First-principles data

PbCrO4 (P21/c)
functional: revTPSS
calculated band gap: 1.87 eV
measured: band gap 2.3 eV (monazite, monoclinic P21/n, optical absorption)

CrBr3 (R-3)
functional: RPBE
remark: it relaxed far from the starting structure
maximum phonon frequency at Γ with the non-analytical term correction: 283 cm⁻¹

skutterudite CoAs3, r2SCAN-optimized structure
functional: r2SCANh
calculated band gap: 0.64 eV
measured: band gap 0.18 eV (skutterudite, polycrystal, hot-pressed, thermal gap from resistivity)

Cr2(SO4)3 (R-3, rhombohedral)
functional: r2SCAN0
calculated band gap: 6.39 eV

Co2FeSi (Fm-3m)
functional: optB86b-vdW
magnetic moment: 1.35 μB/atom
measured: saturation moment per atom 1.492 μB (L2_1 Heusler, 5 K, SQUID magnetometry)

c-BN, r2SCAN-optimized structure
functional: DFT-PBEsol
remark: on the structure from r²SCAN
clamped-ion dielectric permittivity ε(∞): 4.64
measured: electronic permittivity 4.5

Sm2Ti2O5S2 (I4/mmm, tetragonal)
functional: vdW-DF3-opt2
length of lattice vector a: 3.813 angstrom
c-axis lattice parameter: 23.032 angstrom
measured: a = 3.819, c = 22.964 Å (diffraction)

Th3P4-type Hf3N4
functional: r2SCAN+rVV10
cell volume per atom: 10.7 Å³ per atom
measured: volume 10.75 Å³/atom (diffraction)

Ir2S3 (Pbcn, orthorhombic)
functional: HSEsol
formation energy per atom: -0.65 eV/atom
measured: formation enthalpy -234 kJ/mol, or -0.485 eV/atom

zircon-type DyVO4
functional: optB86b-vdW
formation energy per atom: -3.21 eV/atom

CsIO3 (R3m), on the r2SCAN structure
functional: r2SCAN0
calculated band gap: 5.26 eV
measured: band gap 4.2 eV (powder)

wurtzite AlN (P63mc), on the r2SCAN structure
functional: LAK
calculated band gap: 5.39 eV
measured: band gap 6.2 eV (adamantine, 300 K)

Tl4Nb2S11 (P-1)
functional: B3LYP
length of lattice vector a: 8.469 angstrom
unit cell dimension b: 9.611 angstrom
c-axis lattice parameter: 13.819 angstrom
interaxial angle alpha: 71.86 deg
∠(a, c): 88.40 deg
unit cell angle ∠(a, b): 84.03 deg

CaSnO3 (Pnma)
functional: PBE0
compression modulus: 168 GPa
measured: bulk modulus 162.6 GPa (single crystal, single-crystal X-ray diffraction under pressure)

K2Cd(CN)4 (Fd-3m, cubic)
functional: revTPSS
formation energy per atom: -0.08 eV/atom

CsCl-type RhGa
functional: vdW-DF3-opt2
length of lattice vector a: 3.018 angstrom
measured: a = 3.006 Å (B2)

SbAs (R3m, rhombohedral)
functional: HSEsol
calculated band gap: 0.00 eV
measured: band gap 0 eV (metallic, no gap)

wurtzite GaN (P63mc)
functional: rVV10
remark: without LO-TO splitting
maximum zone-center phonon frequency (no LO-TO splitting): 646 cm⁻¹
measured: highest zone-centre phonon 692 cm⁻¹ (300 K, inelastic x-ray scattering)

Ta (Im-3m, cubic)
functional: BEEF-vdW
longitudinal elastic wave velocity: 4.16 km s⁻¹
S-wave velocity VS: 1.98 km s⁻¹
Debye temperature (ΘD): 251 K
measured: longitudinal speed of sound 4.1 km/s (polycrystal, 293 K), transverse speed of sound 2.039 km/s (300 K, Hill average of single-crystal elastic constants), Debye temperature 245 K (bcc, calorimetric, approximate)

Bi2Ge3O9 (P63/m, hexagonal)
functional: vdW-DF2
length of lattice vector a: 7.177 angstrom
c-axis lattice parameter: 10.298 angstrom
measured: a = 7.006, c = 9.786 Å (diffraction)

CsMnBr3 (P63/mmc)
functional: LAK
length of lattice vector a: 7.666 angstrom
c-axis lattice parameter: 6.563 angstrom
measured: a = 7.618 Å (CsNiCl3 type)

LiEuPSe4 (Ama2, orthorhombic)
functional: DFT-PBEsol
spin magnetic moment of Eu: 6.70 μ_B

Na2O2 (P-62m, hexagonal)
functional: r2SCAN+rVV10
cell volume per atom: 12.0 Å³ per atom
measured: volume 12.40 Å³/atom (diffraction)

Rb2ZrF6 (P-3m1, trigonal)
functional: PBE+D3
formation energy per atom: -3.44 eV/atom